Calculations on KCr3SiO8 (space group Cm) with DFT-PBEsol yield a calculated E_gap of 0.14 eV. With r²SCAN+U, we obtain for MnGeO3 (space group P21/c) an atomic volume of 10.7 Å^3/atom. As measured, MnGeO3 (Pbca) has a volume of 12.20 Å³/atom (diffraction). Calculations on Li5SiP3 (space group Imm2, no. 44) with LAK yield a density of 1.80 g cm⁻³ and a formation energy with respect to competing phases of 8 meV per atom. Calculations on Cs2Co2S2Cl (space group I4/mmm, no. 139) with r²SCAN+rVV10 yield a ΔE_f of -1.18 eV atom⁻¹. With DFT-r2SCAN, we obtain for Sr3MnRuO7 (space group I4mm, no. 107) (remark: the magnetic order is undecided) a total magnetic moment per atom of 0.00 μB/atom. With r²SCAN+D4, we obtain for BiHg3Se4Br (space group P63mc) a ΔE_f of -0.35 eV atom⁻¹. Calculations on LiFeCl4 (space group Pmn21, no. 31) with DFT-PBE yield an atomic volume of 30.6 Å^3/atom. Calculations on CaCdO2 (space group Pmmm, no. 47) with DFT-HSE06 yield a ΔE_f of -2.03 eV atom⁻¹. With G₀W₀@r²SCAN, we obtain for half-Heusler HfIrSb (space group F-43m) (start: r²SCAN) a minimum direct G0W0 band gap (r2SCAN starting point) of 1.50 eV and a smallest vertical gap minus band gap by single-shot GW on r2SCAN orbitals of 0.00 eV. With DFT-r2SCAN, we obtain for FePS (space group Fdd2, no. 43) an atomic volume of 13.2 Å^3/atom. Calculations on Cs2AuAs (space group Cmcm, no. 63) with DFT-r2SCAN yield a density of 6.04 g cm⁻³, a formation energy with respect to competing phases of -43 meV per atom and a cohesive energy per atom of 2.53 eV atom⁻¹. With DFT-PBE, we obtain for Cs2BaCl4 (space group I-42d) an atomic volume of 36.0 Å^3/atom. With DFT-r2SCAN, we obtain for YFe2H5 (space group P4/nmm, no. 129) a ΔE_f of -0.19 eV atom⁻¹. Calculations on half-Heusler CrNiSb with DFT-PBE yield a ΔE_f of -0.01 eV atom⁻¹. Calculations on BeGaBS4 (space group I-4, no. 82) with HSEsol yield a calculated E_g (direct) of 3.65 eV and a density of 3.13 g cm⁻³. With DFT-r2SCAN, we obtain for Ru2FeGa (space group P4/mmm, no. 123) an atomic volume of 13.2 Å^3/atom.